{"compound": "AgMnF3", "space_group": "No. 167", "method": "r2SCAN", "magnetization M [μB per atom]": 0.00}
{"compound": "Ag3Co2F7", "space_group": "No. 12", "method": "r²SCAN+U", "magnetization M [μB per atom]": 0.00}
{"compound": "Pt2ZnAl", "space_group": "No. 225", "method": "r2SCAN", "magnetization M [μB per atom]": 0.00}
{"compound": "MnMoSCl3", "space_group": "No. 6", "method": "r²SCAN+U", "magnetization M [μB per atom]": 0.00}
{"compound": "Cu2SiSe3", "space_group": "No. 44", "method": "HSE06", "magnetization M [μB per atom]": 0.00}
{"compound": "Hg4SO4", "space_group": "No. 15", "method": "r2SCAN", "magnetization M [μB per atom]": 0.00}
{"compound": "KNaZrF6", "space_group": "No. 149", "method": "PBE", "magnetization M [μB per atom]": 0.00}
{"compound": "NaBaAs", "space_group": "P63/mmc", "method": "PBE", "magnetization M [μB per atom]": 0.00}
{"compound": "ordered Rb0.5Li0.5F", "space_group": "No. 227", "method": "PBE", "magnetization M [μB per atom]": 0.00}
{"compound": "Nd4C6H3", "space_group": "No. 220", "method": "r²SCAN+rVV10", "remark": "4f moments left out", "magnetization M [μB per atom]": 0.00}
{"compound": "gamma-VH2", "space_group": "No. 225", "method": "PBE", "magnetization M [μB per atom]": 0.00}
{"compound": "Pd2AuAl", "space_group": "No. 123", "method": "r2SCAN", "magnetization M [μB per atom]": 0.00}
{"compound": "anti-CdCl2-type Cs2O", "method": "r2SCAN", "magnetization M [μB per atom]": 0.00}
{"compound": "RbTl3PbS3", "space_group": "P21/m", "method": "r²SCAN+rVV10", "magnetization M [μB per atom]": 0.00}
{"compound": "Fe2Co5Ir", "space_group": "No. 139", "method": "r2SCAN", "magnetization M [μB per atom]": 2.07}
{"compound": "NaLi4BaSb3", "space_group": "No. 123", "method": "r²SCAN+rVV10", "magnetization M [μB per atom]": 0.00}
{"compound": "SrCaCrTcO6", "space_group": "P21", "method": "r2SCAN", "magnetization M [μB per atom]": 0.10}
{"compound": "Al3BC3", "space_group": "No. 194", "method": "r2SCAN", "magnetization M [μB per atom]": 0.00}
{"compound": "Ho2CdS4", "space_group": "Fd-3m", "method": "r²SCAN+rVV10", "remark": "4f moments left out", "magnetization M [μB per atom]": 0.00}
{"compound": "Cs2TeBr2F4", "space_group": "No. 139", "method": "r2SCAN", "magnetization M [μB per atom]": 0.00}
{"compound": "Cs2BaGe4", "space_group": "No. 121", "method": "r2SCAN", "magnetization M [μB per atom]": 0.00}
{"compound": "CoV2O6", "space_group": "No. 5", "method": "r2SCAN", "magnetization M [μB per atom]": 0.00, "measured": "CoV2O6 (P-1): saturation moment per atom 0.3556 μB (single crystal, in a saturating field, magnetisation)"}
{"compound": "BaCuZn3P3", "space_group": "No. 36", "method": "PBE", "magnetization M [μB per atom]": 0.00}
{"compound": "FeV(BO3)2", "space_group": "No. 148", "method": "r²SCAN+U", "magnetization M [μB per atom]": 0.30}
{"compound": "Ba2ZnP2", "space_group": "No. 72", "method": "PBE", "magnetization M [μB per atom]": 0.00}
{"compound": "vacancy-ordered double perovskite Cs2HfI6", "method": "HSE06", "magnetization M [μB per atom]": 0.00}
{"compound": "Sc2CF2", "space_group": "No. 11", "method": "r²SCAN+rVV10", "magnetization M [μB per atom]": 0.00}
{"compound": "Sr2Ca3Lu4O11", "space_group": "C2/m", "method": "r2SCAN", "magnetization M [μB per atom]": 0.00}
{"compound": "Mg2CrH8", "space_group": "No. 121", "method": "PBEsol", "magnetization M [μB per atom]": 0.00}
{"compound": "Hf2Nb2N3", "space_group": "No. 166", "method": "r2SCAN", "magnetization M [μB per atom]": 0.00}
{"compound": "NbSe2I2", "space_group": "No. 12", "method": "r²SCAN+D4", "magnetization M [μB per atom]": 0.00}
{"compound": "TmNi2Be3", "space_group": "No. 191", "method": "PBE", "remark": "4f moments left out", "magnetization M [μB per atom]": 0.00}